DFT results

formula  space group  case  theory  remark  result  experimental value
Pd2YSi2  I4/mmm  -  PBEsol  not checked against measurements  electron-phonon coupling strength λ 0.386; transport e-ph coupling strength in the a direction, λtr,a 0.440; λtr along the c axis 0.380; ω_log 16.3 meV  -
Mo3B2  P4/mbm  -  RPBE  not checked against measurements  electron-phonon coupling strength λ 0.650; transport e-ph coupling strength in the a direction, λtr,a 0.647; λtr along the c axis 0.683; ω_log 25.2 meV  -
LiRuGa2  Fm-3m  -  PBEsol  not checked against measurements  electron-phonon coupling strength λ 0.682; λtr 0.718; ω_log 10.6 meV  -
B19 MoIr  Pmma  -  r2SCAN with spin–orbit coupling  not checked against measurements; the phonons aren't converged  electron-phonon coupling strength λ 0.538; transport e-ph coupling strength in the a direction, λtr,a 0.550; transport e-ph coupling strength in the b direction, λtr,b 0.584; λtr along the c axis 0.457; ω_log 19.9 meV  -
tetragonal YC2  I4/mmm  -  r2SCAN with spin–orbit coupling  not checked against measurements  electron-phonon coupling strength λ 0.571; transport e-ph coupling strength in the a direction, λtr,a 0.735; λtr along the c axis 0.622; ω_log 24.7 meV  -
SnTi2C MAX phase  -  -  PBEsol  not checked against measurements  electron-phonon coupling strength λ 0.244; transport e-ph coupling strength in the a direction, λtr,a 0.273; λtr along the c axis 0.271; ω_log 29.3 meV  -
ε-SnCu3  Pmmn  cell chosen so that a < b  PBEsol  not checked against measurements  electron-phonon coupling strength λ 0.266; transport e-ph coupling strength in the a direction, λtr,a 0.267; transport e-ph coupling strength in the b direction, λtr,b 0.288; λtr along the c axis 0.302; ω_log 12.5 meV  -
CaF2-type Al2Pt  -  -  RPBE  not checked against measurements  electron-phonon coupling strength λ 0.423; λtr 0.403; ω_log 15.4 meV  -
hexagonal TaB2  -  -  PBEsol  not checked against measurements  electron-phonon coupling strength λ 0.853; transport e-ph coupling strength in the a direction, λtr,a 0.808; λtr along the c axis 0.848; ω_log 24.4 meV  -
blue gold (In2Au)  -  -  RPBE  not checked against measurements  electron-phonon coupling strength λ 0.446; λtr 0.399; ω_log 7.67 meV  -
half-Heusler PdMgSb  F-43m  -  r2SCAN with spin–orbit coupling  not checked against measurements  electron-phonon coupling strength λ 0.362; λtr 0.357; ω_log 13.3 meV  -
Cu3Al  Pmmn  with the a axis shorter than b  r2SCAN  not checked against measurements  electron-phonon coupling strength λ 0.278; transport e-ph coupling strength in the a direction, λtr,a 0.259; transport e-ph coupling strength in the b direction, λtr,b 0.276; λtr along the c axis 0.290; ω_log 17.7 meV  -
Rh3W  P6_3/mmc  -  r2SCAN  not checked against measurements  electron-phonon coupling strength λ 0.414; transport e-ph coupling strength in the a direction, λtr,a 0.399; λtr along the c axis 0.416; ω_log 20.7 meV  -
tetragonal Ni3Ta  -  -  r2SCAN with spin–orbit coupling  not checked against measurements  electron-phonon coupling strength λ 0.159; transport e-ph coupling strength in the a direction, λtr,a 0.166; λtr along the c axis 0.172; ω_log 19.8 meV  -
Pt8Ti  I4/mmm  -  r2SCAN with spin–orbit coupling  not checked against measurements  electron-phonon coupling strength λ 0.354; transport e-ph coupling strength in the a direction, λtr,a 0.368; λtr along the c axis 0.374; ω_log 12.7 meV  -
L12 ScGa3  Pm-3m  -  PBEsol  not checked against measurements  electron-phonon coupling strength λ 0.565; λtr 0.566; ω_log 16.8 meV  electron–phonon coupling constant = 0.45 (by McMillan's formula, inverted McMillan formula from Tc and the Debye temperature)